Calculated properties

Formula; Space group; Case; measured; Theory; Remark; Result
Th2Pd2Sb; P4/mbm, #127; V(Th)^× center, Th-rich; -; r2SCAN; -; energy of formation 2.47 eV
2H-SiC; -; -; band gap 3.2 eV (2H); HSE06; -; calculated electronic band gap 3.17 eV
Cs3AuGe4; Pmmn, #59; -; -; r2SCAN; -; magnetization M 0.00 μ_B/atom
Zn4V2O9; P21; -; volume 12.17 Å³/atom (diffraction); r²SCAN+U; -; cell volume per atom 12.0 Å^3/atom
Ni2RhB; Pnma, #62; -; -; r2SCAN; -; "highest magnetic moment on any atom 0.34 μ_B; magnetisation μ_0M 0.27 T; Fermi-level spin polarization magnitude 51 %; min(E_non-FM) − E_FM 10 meV per magnetic atom"
Li2NiIn8; P4/mmm, #123; -; -; r2SCAN; -; K_0 50 GPa
berndtite (SnS2); P-3m1, #164; -; density 4.5 g/cm³ (hexagonal); vdW-DF-cx; -; "ρ 4.45 g/cm³; E_hull (compound itself excluded from the hull) -48 meV per atom"
TiSiO4; F-43m; (100) surface; -; band alignment in G0W0 (on r²SCAN's bands); from the mean of two faces 0.4 eV apart; "G₀W₀ ionization energy (IE) of the lowest-energy facet 9.57 eV; one-shot GW electron affinity at the most stable facet 2.08 eV"
Al15Ge16WO48; P312, #149; -; -; r2SCAN; -; "elastic shear modulus 72 GPa; Young's modulus E 185 GPa"
La3InTe6; Pnnm; -; -; r²SCAN+rVV10; -; magnetization M 0.00 μ_B/atom
pseudobrookite-type Al2TiO5; -; Zr(Ti) center; -; the study of a defect (r²SCAN, against HSE06's band edges, with one trapped carrier's self-interaction removed); -; "formation energy of the defect with the Fermi level at mid-gap, under growth conditions that favour it 0.82 eV; defect formation energy E_f (most stable site, E_F at mid-gap, growth conditions favoring the defect) 0.82 eV"
Sc4O5; I4/m, #87; (130)-oriented surface; -; r2SCAN; -; r²SCAN adsorption energy E_ads of molecularly adsorbed H2 -0.16 eV
Mn5Si; C2/m, #12; -; -; r2SCAN; -; "elongation of the equilibrium crystal shape 1.02; Wulff shape flatness 1; mean surface energy of the equilibrium morphology 1.699 J m⁻²; ΔE_f (5 nm particle) 0.042 eV atom⁻¹; ECS sphericity 0.92"
Y5In3; P63/mcm, #193; -; -; r2SCAN; -; magnetization M 0.00 μ_B/atom
HfNi4P2; P42/mnm, #136; -; -; RPBE; -; hydrogen adsorption energy calculated with the RPBE functional -0.60 eV
Mo2Ni6P3; Pmmn, #59; (031)-oriented surface, no spin; -; r2SCAN; -; specific surface energy 2.14 J m⁻²
Cd3BeTe4; I-42m; -; -; HSE06; -; cell volume per atom 31.6 Å^3/atom
LiTaWO6; P-421m, #113; -; -; HSE06; -; calculated electronic band gap 4.42 eV
BiP5; P21/m, #11; -; -; r²SCAN+rVV10; -; ΔE_f 0.03 eV atom⁻¹
SrZnB2O5; C2, #5; -; -; HSE06; -; cell volume per atom 12.1 Å^3/atom
AgSb2Te4; R-3m, #166; -; -; r²SCAN+rVV10; -; magnetization M 0.00 μ_B/atom
AgCuGa2Se4; I-4, #82; -; -; r2SCAN; -; cell volume per atom 23.3 Å^3/atom
Zr5O2N5; C2/m, #12; (20-3)-oriented surface; -; r2SCAN; -; E_vac − E_F 4.03 eV
NaTl3Se4; P2/c, #13; -; -; r²SCAN+rVV10; -; "elastic shear modulus 16 GPa; Young's modulus E 43 GPa"